First-principles data

MgGeO3 in P21/m, sheet, 2 layers; HSE06+D3; computed lowest direct bandgap 5.569 eV; vs experiment: bulk MgGeO3 (Pbca): optical gap = 5.68 eV (polycrystal, 295 K, diffuse reflectance)
rhombohedral CuHfNS(11-20) surface in R-3m, 7.2 Å film; r2SCAN meta-GGA; computed lowest direct bandgap 1.156 eV
CsHO in Pnma, (100) surface, 4.4 Å film; HISS+SOC; computed lowest direct bandgap 4.502 eV
Na3ScBr6 in P-31c, (0001) surface, 19.4 Å film; HSE06 hybrid DFT; computed lowest direct bandgap 4.570 eV
monoclinic silver tin arsenide AgSn2As3(010) surface in Cc, 6.4 Å film; HISS (remark: doubtful: the gap is so narrow that the bands may be crossed or inverted); computed lowest direct bandgap 0.667 eV
monoclinic hafnium titanium platinum selenide HfTiPt2Se8 in C2; HISS; computed lowest direct bandgap 1.444 eV
Al2BAs3 in Imm2, (010) surface, 11.4 Å film; HISS+SOC; computed lowest direct bandgap 1.815 eV
orthorhombic rubidium silver chloride RbAg2Cl3(010) surface in Immm, 8.2 Å film; HSEsol; computed lowest direct bandgap 3.598 eV